crystal, symmetry, system, theory, remark, result, experiment
thallium chloride, F-43m, -, DFT-PBE, -, conduction-band effective mass 0.73 m0, "TlCl (Pm-3m): electron mass = 0.56 m_e (polaron mass, low temperature, cyclotron resonance)"
ScIn2AlO6, R3, -, MACE-MPA-0 (machine-learned potential), -, stiffness matrix element C44 78.71 GPa, -
hafnium titanate, P-4m2, external pressure of 6 GPa, DFT-r2SCAN, -, volume strain εV -2.943 %, -
CaMg4O5, Immm, -, PBE+D3, -, hole effective mass (harmonic mean over directions) 0.833 m0, -
Fe2Co, Fmmm, -, DFT-r2SCAN, -, computed E_gap 0.00 eV, -
SnAuLi2, F-43m, under biaxial strain of -1.2% in the (111) plane, DFT-r2SCAN, -, computed E_gap 0.00 eV, -
WNb, Pm-3m, external pressure of 12 GPa, LDA (VWN), "doubtful: the k-mesh, or the interpolation on it, may be too coarse", mean density of states in a window of roughly ±0.2 eV centred on EF 0.545 states/eV per atom, -
BP, P-6m2, -, DFT (LDA), -, mean density of states in a window of roughly ±0.2 eV centred on EF 0.299 states/eV per atom; mean carrier speed at the Fermi energy 15.10 10⁵ m/s; energy difference ΔE with respect to the zincblende phase 1304 meV/atom, -
cubic barium fluoride, -, -, WC, -, VRH shear modulus G 26.13 GPa; Young's modulus (Voigt–Reuss–Hill average) 68.60 GPa; stiffness matrix element C11 95.24 GPa; stiffness matrix element C12 43.92 GPa; stiffness matrix element C44 26.45 GPa, "shear modulus = 25 GPa (cubic, polycrystal, 293 K), Young's modulus = 65 GPa, C11 = 91.99 GPa (single crystal, 298 K), C12 = 40 GPa (single crystal, 300 K, adiabatic), C44 = 25.68 GPa (single crystal, 298 K)"
ZrSSe, P3m1, under uniaxial strain of +2.4% in the [11-20] direction, GFN1-xTB (tight binding), doubtful: it relaxed to a cell whose proportions differ from the given one's by over 8%, computed E_gap 0.23 eV, "unstrained ZrSSe (alloy, P-3m1): band gap = 1.32 eV (optical absorption)"
W2ZnMgO8, P2, under uniaxial strain of +2.4% in the [001] direction, PET-OMAD-S+D3(BJ) (machine-learned potential), -, strain energy Es 3.918 meV/atom; tension-positive uniaxial stress 4.895 GPa, -
AuO4I, I-42m, -, PBE+D3(BJ), -, mean density of states in a window of roughly ±0.2 eV centred on EF 0.233 states/eV per atom, -
GaAlN2, P3m1, -, r2SCAN+D3(BJ), -, computed E_gap 3.53 eV, -
GaInN2, Pmn2_1, "+2% [010] uniaxial strain, lateral dimensions fixed", HSE06@PBE, -, computed E_gap 1.13 eV, "In0.5Ga0.5N (alloy, wurtzite, P63mc): band gap = 1.75 eV (film, 295 K, optical absorption)"
manganese selenide, R-3m, -, DFT-PBEsol, -, maximum zone-centre vibrational frequency of the computational cell 174.7 1/cm; maximum local spin moment 4.082 Bohr magnetons, -
α-pentatantalum trisilicide, -, initialized in the I4/mcm phase, MACE-MPA-0 (machine-learned potential), -, relative energy E_rel (reference: Fmmm structure) 0.000 meV/atom, -
MoVN2, P-6m2, under uniaxial strain of +1% in the [11-20] direction, DFT-PBE, -, V/N 9.5 Å³/atom, -
CdZnO2, P4/mmm, under biaxial strain of +3.6% in the (100) plane, DFT-r2SCAN, -, V/N 12.0 Å³/atom, -
copper aluminum ditelluride, -, "isolated sheet, +3% in-plane uniaxial strain perpendicular to the shortest lattice vector", PW91, -, ionization energy 4.56 eV, -
CsCl-type AuMg, -, under biaxial strain of -1.5% in the (111) plane, PET-OMat-S (machine-learned potential), -, strain energy Es 4.203 meV/atom; average of the two in-plane principal stresses (tension taken as positive) -2.538 GPa, -
InCuPI, I2_12_12_1, under biaxial strain of +3% in the (100) plane, DFT-PBEsol, -, maximum first-shell I–neighbour separation r_max 3.042 Å; perpendicular strain ε⊥ along the (100) normal -3.978 %, -
ZnCd5S3Se3, P3m1, under biaxial strain of +0.5% in the (0001) plane, Stillinger-Weber (force field), -, strain energy Es 0.507 meV/atom; average of the two in-plane principal stresses (tension taken as positive) 0.639 GPa, -
TaReMo2P4, Pmm2, +1% biaxial strain in the (001) plane, DFT-PBEsol, -, computed E_gap 0.00 eV, -
Al8CuAg6Pt, Pmmm, -, EAM (force field), doubtful: it relaxed to a cell whose proportions differ from the given one's by over 8%, lowest q = 0 optical phonon frequency ν_opt (minus sign if imaginary) 42.42 1/cm, -
SnO2, P6222, -, MACE-MPA-0 (machine-learned potential), -, E − E_rutile 388.3 meV/atom, -
CuZn2GeO4, R3m, -, DFT (LDA), -, computed E_gap 0.00 eV, -
ZnCdSeTe, R3m, under biaxial strain of -2.4% in the (10-10) plane, Stillinger-Weber (force field), -, lowest q = 0 optical phonon frequency ν_opt (minus sign if imaginary) 68.56 1/cm, -
aluminum monoselenide, -, "isolated sheet, +1.5% uniaxial strain along the shortest lattice vector", DFT-r2SCAN, -, in-plane strain perpendicular to the loading direction -0.120 %, -
ZrW3Se8, Pmm2, -, PBE+D3(BJ), -, mean density of states in a window of roughly ±0.4 eV centred on EF 0.317 states/eV per atom, -
PtFe2Pd3O8, P-1, -, PBE+U, -, heat of formation -1.00 eV/atom, -
CaNa2OF2, P4/mmm, under uniaxial strain of +0.5% in the [001] direction, PET-MAD-S 1.6+D3(BJ) (machine-learned potential), -, V/N 16.2 Å³/atom, -
NiAs-type PtSn, P63/mmc, +2% uniaxial strain along [11-20], DFT-PBEsol, -, V/N 20.3 Å³/atom, unstrained PtSn (P63/mmc): volume = 19.78 Å³/atom (diffraction)